Computed values

At the PET-OMat-S (machine-learned potential) level, tetragonal lead(II) titanate [P4mm, tetragonal] (-1% (001) biaxial strain) (remark: doubtful: it relaxed to a cell whose proportions differ from the given one's by over 8%) shows a strain energy of 1.465 meV atom⁻¹ and an average of the two in-plane principal stresses (tension taken as positive) of -1.675 GPa. At the r2SCAN meta-GGA level, In2GaN3 [P-3m1, trigonal] (+3% (0001) biaxial strain) (remark: without LO-TO splitting) shows a highest phonon wavenumber at q = 0 (without LO–TO splitting) of 545 cm⁻¹. At the DFT (PBEsol) level, antifluorite dilithium selenide [Fm-3m, cubic] ([001] axis strained uniaxially by +1.6%) shows a bulk elastic modulus of 34 GPa. At the PBEsol on HSE06 bands+SOC level, w-boron nitride [P63mc, hexagonal] (-1.6% (11-20) biaxial strain) shows an electron mobility averaged over all directions at 300 K of 3530 cm² V⁻¹ s⁻¹, a 300 K electron mobility averaged within the strain plane of 3863 cm² V⁻¹ s⁻¹, an electron drift mobility at 300 K, perpendicular to the strain plane of 2863 cm² V⁻¹ s⁻¹, a p-type carrier mobility at 300 K (orientational average) of 1028 cm² V⁻¹ s⁻¹, an in-plane averaged hole mobility μh (strained plane, T = 300 K) of 1205 cm² V⁻¹ s⁻¹ and a component of the hole mobility tensor normal to the strained plane at 300 K of 673.7 cm² V⁻¹ s⁻¹. Experimentally, BN (cubic, F-43m) has a hole mobility of 500 cm²/(V s) (5e+18 carriers per cm³, Hall mobility, p-type). Experimentally, unstrained BN (cubic, F-43m) has an electron mobility of 200 cm²/(V s) (300 K). At the PET-OMAD-S+D3(BJ) (machine-learned potential) level, cubic BaCl2 [Fm-3m] shows a G_Hill of 8.00 GPa, an isotropic Young's modulus in the Voigt–Reuss–Hill (VRH) scheme of 22.34 GPa, a C11 of 53.16 GPa, a C12 of 26.87 GPa, a C44 of 5.68 GPa and a ν_VRH of 0.396. According to DFT (PBEsol), C15 SrRh2 has a volume of 18.5 A^3/atom. At the r2SCAN meta-GGA level, W3Nb2 [R-3m, rhombohedral] (using the W3Mo2 cell parameters) shows an electronic density of states near the Fermi level (within about 0.2 eV) of 0.430 states/eV per atom, a free-carrier plasma energy averaged over all directions of 7.204 eV, a basal-plane Drude plasma energy ħω_p of 7.276 eV, a c-axis Drude plasma frequency of 7.056 eV, an orientation-averaged ρλ product of 8.220 10⁻¹⁶ Ω m² and a product of resistivity and electron mean free path in the ab plane of 8.288 10⁻¹⁶ Ω m². At the HSE06 hybrid DFT level, Hg2ZnTe3 [P3m1, trigonal] shows a calculated smallest direct gap of 0.337 eV. According to DFT (PBEsol), CuAu-ordered In0.5Ga0.5P [P-4m2, tetragonal] has a volume of 22.6 A^3/atom. According to DFT (PBEsol), Cu3Au-type NbIr3 has an electronic density of states near the Fermi level (within about 0.2 eV) of 0.394 states/eV per atom, an avg. Fermi velocity vF of 6.089 10⁵ m/s, a G_Hill of 221.8 GPa, an isotropic Young's modulus in the Voigt–Reuss–Hill (VRH) scheme of 549.0 GPa, a C11 of 569.3 GPa and a C12 of 238.7 GPa. At the PET-OMAD-S (machine-learned potential) level, cubic perovskite potassium metatantalate shows a bulk elastic modulus of 193 GPa. When KTaO3 (Pm-3m) is measured, the bulk modulus is 235 GPa (cubic perovskite, adiabatic). At the r2SCAN meta-GGA level, metallic silver [Fm-3m, cubic] ([001], [110] shear strain component = +3%) (remark: doubtful) shows a strain energy of 0.782 meV atom⁻¹. According to Stillinger-Weber (force field), zinc-blende ZnS (external pressure of 3 GPa) has a volume of 19.2 A^3/atom. In experiments on ZnS (F-43m) at ambient pressure, the volume is 20.51 Å³/atom (diffraction). According to DFT (PBEsol), calcium subnitride [R-3m, rhombohedral] has a lattice constant a of 3.557 Å, a lattice parameter c of 19.03 Å, a theoretical density of 2.249 g/cm³, a mean NN distance of 2.401 Å, a minimum first-shell distance around Ca of 2.401 Å and a maximum distance from Ca to its first-shell neighbors of 2.401 Å. As measured, it has a = 3.627, c = 18.972 Å (298 K, diffraction). At the DFT (PBEsol) level, hexagonal ReB2 [P63/mmc] (+1% uniaxial strain along [0001]) shows a lattice constant a of 2.887 Å, a lattice parameter c of 7.524 Å, a theoretical density of 12.71 g/cm³, a mean NN distance of 1.958 Å, a minimum first-shell distance around B of 1.817 Å and a maximum distance from B to its first-shell neighbors of 1.817 Å. When unstrained ReB2 (P63/mmc) is measured, a = 2.9, c = 7.478 Å (diffraction). When unstrained ReB2 (hexagonal, P63/mmc) is measured, the density is 12.68 g/cm³ (theoretical density from lattice). At the PET-OMAD-S (machine-learned potential) level, zinc-blende aluminum monophosphide [F-43m, cubic] shows a volume of 20.5 A^3/atom. At the DFT (PBE) level, ZnPt [Pm-3m, cubic] shows an electronic density of states near the Fermi level (within about 0.2 eV) of 0.490 states/eV per atom. According to WC, zinc-blende aluminium arsenide [F-43m, cubic] (external pressure of 2 GPa) has an electron effective mass m* of 0.30 m₀. Measurements on AlAs (zincblende, F-43m) at ambient pressure find an electron mass of 0.35 m_e (X minimum). At the RPBE level, rock-salt titanium(III) nitride shows an electronic density of states near the Fermi level (within about 0.2 eV) of 0.405 states/eV per atom, an avg. Fermi velocity vF of 7.292 10⁵ m/s, a free-carrier plasma energy averaged over all directions of 7.874 eV and an orientation-averaged ρλ product of 5.964 10⁻¹⁶ Ω m². In the lab, TiN (Fm-3m) shows a plasma energy of 7 eV. At the optB88-vdW level, Sc3BPb [Pm-3m] shows a volume of 20.4 A^3/atom. As measured, it has a volume of 19.75 Å³/atom (diffraction). According to PET-OMAD-S (machine-learned potential), Cd3SnTe4 [P4/mmm, tetragonal] (remark: without LO-TO splitting) has a highest phonon wavenumber at q = 0 (without LO–TO splitting) of 127 cm⁻¹. At the r2SCAN meta-GGA level, α-ditantalum carbide [P-3m1, trigonal] (-1.2% (0001) biaxial strain) shows a softest optical mode frequency at q = 0 (negative if unstable) of 124.2 cm⁻¹, a basal-plane ρe-ph at 300 K of 14.90 μΩ cm, a phonon-limited electrical resistivity ρc at 300 K of 12.26 μΩ cm, an electron-phonon mass enhancement parameter λ of 0.193 and an electronic MFP λe (T = 300 K) of 18.24 nm. Experimentally, unstrained Ta2C (P-3m1) has a resistivity of 49 μΩ cm (293 K). At the PET-MAD-S 1.6 (machine-learned potential) level, rutile SnO2 [P42/mnm] (+3% biaxial strain in the (001) plane, other dimensions held) shows a strain energy of 25.45 meV atom⁻¹ and an average of the two in-plane principal stresses (tension taken as positive) of 10.29 GPa. At the DFT (PBEsol) level, halite (common salt) (+0.75% (001) biaxial strain) shows a theoretical density of 2.197 g/cm³, a mean NN distance of 2.786 Å, a minimum first-shell distance around Cl of 2.786 Å, a maximum distance from Cl to its first-shell neighbors of 2.815 Å and an out-of-plane strain ε⊥ for the (001) orientation of -0.299 %. In the lab, unstrained NaCl (Fm-3m) shows a density of 2.15 g/cm³ (initial density of shock specimen). At the DFT-LDA level, ordered Mg0.5Hg0.5S [P-4m2, tetragonal] shows a hole effective mass mh* harmonically averaged over directions of 0.329 m₀. According to CHGNet 0.3.0 (machine-learned potential), rock-salt zirconium(III) nitride [Fm-3m, cubic] (-3% (001) biaxial strain) (remark: without LO-TO splitting) has a highest phonon wavenumber at q = 0 (without LO–TO splitting) of 324 cm⁻¹. According to WC, 2H-aluminium nitride has an electron effective mass m* of 0.30 m₀. According to DFT (PBE), SrCdGe [P-6m2, hexagonal] (remark: without LO-TO splitting) has a highest phonon wavenumber at q = 0 (without LO–TO splitting) of 180 cm⁻¹. According to DFT (PBEsol), BeZnS2 [P-4m2, tetragonal] (remark: without LO-TO splitting) has a highest phonon wavenumber at q = 0 (without LO–TO splitting) of 565 cm⁻¹. At the revPBE level, tetragonal diplatinum silicide (-3% (001) biaxial strain) shows a softest optical mode frequency at q = 0 (negative if unstable) of 109.2 cm⁻¹. At the DFT (PBEsol) level, ordered Cd0.5Zn0.5S [R3m, rhombohedral] shows a G_Hill of 23.78 GPa, an isotropic Young's modulus in the Voigt–Reuss–Hill (VRH) scheme of 63.91 GPa, a C11 of 102.8 GPa, a C12 of 49.00 GPa and a C13 of 46.95 GPa. At the EAM (force field) level, TiW2 [I4/mmm, tetragonal] shows a G_Hill of 113.6 GPa, an isotropic Young's modulus in the Voigt–Reuss–Hill (VRH) scheme of 290.8 GPa, a C11 of 361.6 GPa, a C12 of 159.6 GPa, a C13 of 161.8 GPa and a C33 of 304.6 GPa.